Simulation summary

formula & space group & system & theory & result & expt. \\
\hline
brucite MgH2O2 & P-3m1 & sheet, 1 layer & PBE+D3 & formation enthalpy -1.8 eV atom⁻¹ & - \\
GaI3O9 & P63 & - & r2SCAN & average volume per atom 15 Å³ per atom & volume = 14.56 Å³/atom (290 K, diffraction) \\
MnZrO$_{3}$ & R3c, #161 & - & PBE & lattice parameter a 5.405 Å; length of lattice vector c 14.59 Å & - \\
monoclinic calcium carbide-II(010) surface & - & 6.1 Å film & r2SCAN & IP 5.1 eV & - \\